We ran r²SCAN on BaNiS3 (space group P63/mmc) (remark: doubtful: it includes the strain energy of another functional's geometry) and found that its enthalpy of formation is -1.11 eV/atom.

We ran PET-OMat-S (machine-learned potential) on RhPtAgAl (space group F-43m) and found that its frequency of the lowest Γ-point optical mode (negative values denote imaginary frequencies) is 106.6 cm⁻¹.

We ran SevenNet-l3i5 (machine-learned potential) on TaTiMn (space group Imma) and found that its bulk modulus B0 is 199 GPa.

We ran r2SCAN+rVV10 on CoNiPt2 (space group P-6m2) and found that its enthalpy of formation is -0.04 eV/atom.

We ran SevenNet-0 (machine-learned potential) on NaNCO (space group R3m) and found that its volume per atom is 14.7 Å³/atom. Measurements on it find a volume of 13.93 Å³/atom (diffraction).

We ran r2SCAN0 on C17H15PO4 (space group P1) and found that its computed energy band gap is 4.78 eV.

When Fe3CuO (space group Pm-3m) is calculated with PBEsol+SOC, the near-Fermi-level density of states (DOS, window half-width ≈ 0.2 eV) is 0.821 states/eV per atom, the largest local magnetic moment (spin contribution) is 2.263 μB and the maximum absolute site-resolved orbital moment m_orb is 0.074 μB.

We ran GGA-PBEsol on Co2PdPtFe8 (space group C2/m) and found that its magnetization M is 2.07 μB/atom.

When ordered ZrTa0.5Nb0.5Ge (space group Immm) (+2.4% (001) biaxial strain) is calculated with r²SCAN, the volume per atom is 19.3 Å³/atom.

We ran HSE on Lu4CGa2 (space group I4/mmm) and found that its bulk modulus B0 is 72 GPa.

When ordered AlZrTe0.5Se0.5 (space group P4mm) (+2% (110) biaxial strain, out-of-plane dimension fixed) is calculated with GGA-PBEsol, the optical reflectivity at a wavelength of 589 nm is 58.13 %, the index of refraction at 589 nm is 2.744, the optical constant k at λ = 589 nm is 3.493, the index of refraction at 193 nm is 1.007 and the optical constant k at λ = 193 nm is 2.420.

When Au7In2Ga2 (space group C2/m) is calculated with PET-OMAD-S (machine-learned potential), the volume per atom is 19.3 Å³/atom.

We ran GGA-PBEsol on TiWAl6 (space group C2/m) and found that its near-Fermi-level density of states (DOS, window half-width ≈ 0.2 eV) is 0.236 states/eV per atom.

We ran r²SCAN on BeZnSeTe (space group Pmm2) and found that its computed minimum vertical band gap is 1.931 eV.

When LaB6 (space group Pm-3m) is calculated with MS0, the near-Fermi-level density of states (DOS, window half-width ≈ 0.2 eV) is 0.128 states/eV per atom.

We ran HSE on LaInWO6 (space group P312) and found that its computed energy band gap is 4.17 eV.

We ran MN15 on Ba2CuInO3S (space group P4/nmm) (shear strain of +1.5% between the [110] and [001] directions) (remark: doubtful: the cells may differ in a second way, such as a distortion that only some of them made, so their differences needn't come from the stated change) and found that its computed minimum vertical band gap is 3.376 eV.

We ran GGA-PBEsol on ordered KTa0.5Nb0.5O3 (space group Cm) (+1% uniaxial deformation along [001]) and found that its ε(0) is 80.5. When KTa0.5Nb0.5O3 (alloy) is measured, the static permittivity is 290 (at 12.5 GHz, 350 nm film on R-plane sapphire, resonant cavity).

When β-PbO (space group Pbcm) (+1% uniaxial strain along [010]) is calculated with r2SCAN+rVV10, the distance from oxygen to the furthest atom in its first coordination sphere is 2.466 angstrom and the strain averaged over the two transverse directions is -0.162 %.

When ErAgIn (space group P-62m) is calculated with MACE-MPA-0 (machine-learned potential), the C44 is 39.03 GPa, the VRH Poisson's ratio is 0.273, the vL (polycrystal) is 3.489 km/s, the polycrystalline transverse sound velocity is 1.951 km/s and the θD^el is 225.1 K.

We ran r2SCAN+D3(BJ) on BNH5Br (space group Cmc21) (keeping the BNH5Cl lattice) and found that its median energy of optical excitations is 10.08 eV.

We ran r²SCAN on Cd7Se3Te4 (space group R3m) (shear strain of +2.4% between the [1-100] and [0001] directions) and found that its computed minimum vertical band gap is 0.589 eV.

We ran GGA-PBEsol on RbLiSe (space group P4/nmm) (-2.4% uniaxial deformation along [100]) and found that its ε(0) is 8.3.

We ran r²SCAN on CaCrIrGe2 (space group I-4m2) and found that its volume per atom is 18.1 Å³/atom.

When NbTe4 (space group P4/mcc) (+1.5% biaxial strain in the (100) plane) is calculated with BLYP, the computed energy band gap is 0.00 eV. Experimentally, unstrained NbTe4 (P4/mcc) has a band gap of 0 eV (metallic, no gap).

We ran HISS on HfMo3C2N2 (space group C2/m) and found that its computed energy band gap is 0.00 eV.

When Au2Ag2Sn3 (space group Amm2) is calculated with PET-OMat-S (machine-learned potential) (remark: without LO-TO splitting), the maximum zone-center phonon frequency (no LO-TO splitting) is 164 cm⁻¹.

When C2H6N10O2 (space group P-1) (at 1.5 GPa) is calculated with DD-r2SCANH, the computed energy band gap is 6.03 eV.

We ran r²SCAN on In5Ga2AsSb6 (space group R3m) and found that its computed energy band gap is 0.00 eV.

When KLiCrO4 (space group I-4) (+2% (001) biaxial strain) is calculated with GGA-PBEsol (remark: doubtful), the direction-averaged hole mass mh (harmonic mean) is 6.426 m₀.

We ran MS1 on CdBi2S4 (space group R-3m) and found that its electron effective mass m* is 0.24 m₀.

We ran r²SCAN on V3PdCu (space group I4mm) and found that its lattice parameter along the a axis is 3.022 angstrom, its c-axis length is 14.48 angstrom, its mass density is 8.107 g/cm^3, its average nearest-neighbour interatomic distance is 2.566 angstrom, its d_min(V–first shell) is 2.542 angstrom and its distance from vanadium to the furthest atom in its first coordination sphere is 3.029 angstrom.